DFT (PBEsol) run on CaCu2O3 (calcium copper oxide) (space group No. 59) finished: mean atomic volume = 12 Å³/atom
DFT (PBEsol) run on Ca7Bi3O2 (calcium bismuth oxide) (space group No. 139) finished: mean atomic volume = 25 Å³/atom
GFN1-xTB (tight binding) run on Pd-Cu compound Pd6Cu (space group No. 148) finished: incompressibility = 138 GPa
r2SCAN-L run on UAs (uranium arsenide) (space group No. 221) finished: net magnetic moment μ = 1.5 μB per atom
HSE12s run on Cs2CdPH (space group No. 11) finished: threshold energy for strong absorption (10 per micrometer) = 2.426 eV, optical reflectivity at a wavelength of 589 nm = 21.43 %, RI at 589 nm = 2.724, extinction coefficient at 589 nm = 0.007, RI at 193 nm = 1.740, extinction coefficient at 193 nm = 1.234
r2SCAN+D3(BJ) run on InSbSSe2 (space group P3m1), +1% uniaxial strain along [11-20], other dimensions held finished: average electron effective mass = 0.18 mₑ
BLYP run on LiHf2Cl6 (lithium hafnium chloride) (space group No. 162) finished: mean atomic volume = 23 Å³/atom
rVV10 run on CAl4Cl6O (space group No. 160) (remark: without LO-TO splitting) finished: highest Γ-point phonon frequency = 2038 cm-1
DFT (PBEsol) run on AgAu3Hg4S4 (silver gold mercury sulfide) (space group No. 2), (100) biaxial strain, ε = +1.5% finished: calculated direct band gap = 0.325 eV
r2SCAN meta-GGA run on SnCd4S2Te3 (space group No. 107) finished: formation energy per atom = -0.4 eV/atom
rVV10 run on CTe2 (space group No. 167) finished: calculated bandgap energy = 0.8 eV
HSE06+D3 run on C6Cl4O2 (space group No. 14) finished: lattice parameter a = 8.687 Å, unit-cell edge length b = 5.850 Å, length of lattice vector c = 8.712 Å, mass density = 1.917 g/cm³, mean nearest-neighbour distance = 1.413 Å, cell angle beta (conventional cell) = 105.9 deg [expt.: a = 8.575, b = 5.69, c = 8.7 Å (single crystal, 100 K, single-crystal X-ray diffraction, on the paper's own axes)]
r2SCAN+D3(BJ) run on Mg2In2Se3Te2 (space group P-3m1) finished: average electron effective mass = 0.29 mₑ
PET-OMat-S (machine-learned potential) run on Ag-Al-Ga compound Ag8Al3Ga3 (space group No. 6), Pm ordering, 42% unlike pairs finished: mean atomic volume = 17 Å³/atom
PET-OMat-S+D3(BJ) (machine-learned potential) run on BiZnPTe (space group No. 166), (0001) plane strained biaxially by +1%, remaining dimensions unchanged finished: elastic strain energy = 1.606 meV/atom, mean in-plane normal stress in the tension-positive convention = 1.018 GPa
DFT-LDA run on PtCoGeSi (space group P4mm), on the lattice of PtTiGeSi finished: net magnetic moment μ = 0.0 μB per atom
mBJ run on H4MnO2Cl2 (space group No. 12), uniaxial [001] strain of -3% (remark: not the ground state; doubtful: the differences between the cells may be largely numerical noise or rounding) finished: average electron effective mass = 2.43 mₑ
DFT-LDA run on Sc4FeAl3 (space group P4/mmm) (remark: doubtful: it includes the strain energy of another functional's geometry) finished: formation energy per atom = -0.4 eV/atom
DFT-LDA run on Ag (space group Im-3m) finished: mean atomic volume = 16 Å³/atom [expt.: Ag (Fm-3m): volume 16.87 Å³/atom (diffraction)]
GFN1-xTB (tight binding) run on CuAu-type InGaP2, (001) biaxial strain, ε = -1.2% finished: mean atomic volume = 24 Å³/atom
DFT (PBEsol) run on AgCNS (space group C2/c), -1.5% biaxial strain in the (100) plane, other dimensions held finished: average electron effective mass = 0.53 mₑ
RS-DDH run on SiNH6F (space group No. 160) finished: calculated bandgap energy = 8.8 eV
DFT (PBEsol) run on CdPbTe2 (cadmium lead telluride) (space group No. 123) finished: Debye temperature from elastic constants = 181.8 K
DFT-LDA run on MnSe (space group P63/mmc), spins 90° spiral finished: net magnetic moment μ = 0.0 μB per atom